Calculated properties

formula & symmetry & functional & volume [Å³ per atom] & experiment \\
\hline
TaSe2 & P42/mnm & GGA-PBEsol & 23 & TaSe2 (P63/mmc): volume 21.67 Å³/atom (diffraction) \\